{"formula": "Al₂Ga₃SbN₃As₃", "sg": "P31m", "xc": "r2SCAN", "volume [Å³/atom]": 17.4}
{"formula": "Co₃Mn", "sg": "P6₃/mmc", "xc": "PET-OMat-S (machine-learned potential)", "volume [Å³/atom]": 10.3}
{"formula": "ordered Na₀.₈Li₀.₂I", "sg": "R3̄m", "case": "under biaxial strain of +1% in the (112̄0) plane", "xc": "PBEsol", "volume [Å³/atom]": 31.8}
{"formula": "Cr₄UC₄", "sg": "I4/m", "xc": "SevenNet-l3i5 (machine-learned potential)", "volume [Å³/atom]": 10.6}
{"formula": "B2 AlNi", "expt.": "volume = 11.96 Å³/atom (diffraction)", "xc": "r2SCAN", "volume [Å³/atom]": 11.7}
{"formula": "TaNbS4", "sg": "P2/m", "xc": "LDA", "volume [Å³/atom]": 18.5}
{"formula": "ZrFeRhGa", "sg": "F-43m", "xc": "vdW-DF3-opt1", "volume [Å³/atom]": 14.4}
{"formula": "GaAl6P7", "sg": "R3m", "xc": "MACE-MPA-0 (machine-learned potential)", "volume [Å³/atom]": 20.7}